DFT results

Rh in R-3m | PBEsol+DMFT | calculated band-gap energy 0.00 eV; vs expt.: Rh (Fm-3m): band gap = 0 eV (a metal, no gap)
Sr2NbO4 in I4/mmm, +1% uniaxial strain along [110] | r²SCAN | calculated band-gap energy 0.00 eV
CuAu-ordered CuInTe2 in P-4m2 | PBEsol | C44 27.74 GPa | Voigt-Reuss-Hill Poisson ratio ν_VRH 0.325 | isotropic aggregate VP 3.585 km s⁻¹ | transverse acoustic velocity vT in polycrystalline form 1.827 km s⁻¹ | elastic Debye temperature θD 196.9 K; vs expt.: CuInTe2 (I-42d): longitudinal speed of sound = 3.516 km/s (polycrystal, 295 K, ultrasonic pulse-echo), transverse speed of sound = 1.85 km/s (at room temperature, by ultrasonic pulse-echo, on a polycrystal); CuInTe2 (chalcopyrite, I-42d): Debye temperature = 195 K; CuInTe2 (I-42d): Poisson's ratio = 0.313
Fe6BGe2 in P-62m | PBEsol | formation energy -0.23 eV per atom